Calculated properties

Pt4 U1 [Imma]
functional: DFT-r2SCAN
mean atomic volume: 17.6 Å³/atom

Nb4GaC2 [Cmcm]
functional: DFT-PBEsol
mean atomic volume: 13.7 Å³/atom

Ba2 Hg1 O3 [R-3m]
functional: DFT-HSE06
mean atomic volume: 22.7 Å³/atom

Pb8CrZr7O24 [Pm-3m]
functional: r2SCANh
mean atomic volume: 13.9 Å³/atom

ZrTaBe4 [F-43m]
functional: DFT-r2SCAN
mean atomic volume: 12.3 Å³/atom

Ca1 Ni1 [R-3m]
functional: DFT-r2SCAN
mean atomic volume: 24.7 Å³/atom

S1 Te1 Ti1 [P3m1]
functional: r2SCAN+rVV10
mean atomic volume: 23.4 Å³/atom

HgCd3Se4 [P-4m2]
functional: DFT-PBEsol
mean atomic volume: 28.3 Å³/atom

Cl4 Cu1 Li1 Mn1 [Imma]
functional: r2SCAN+U+rVV10
mean atomic volume: 19.5 Å³/atom

Bi5 In1 Zn2 [Cm]
functional: r2SCAN+rVV10
mean atomic volume: 28.7 Å³/atom

As3 Cs1 Hf2 O12 [R-3c]
functional: DFT-r2SCAN
mean atomic volume: 16.2 Å³/atom

Ti3Ni2 [Pmmm]
functional: DFT-r2SCAN
mean atomic volume: 14.1 Å³/atom

Ba1 O6 Te1 Zr1 [P-31c]
functional: DFT-r2SCAN
mean atomic volume: 16.2 Å³/atom

Cd1 Te3 Zn2 [Cc]
functional: DFT-HSE06
mean atomic volume: 31.0 Å³/atom

CsNbF6 [R-3]
functional: DFT-r2SCAN
mean atomic volume: 18.1 Å³/atom
observed: volume 18.22 Å³/atom (diffraction)

Ag2 K1 Nb1 Se4 [Ama2]
functional: r2SCAN+rVV10
mean atomic volume: 29.0 Å³/atom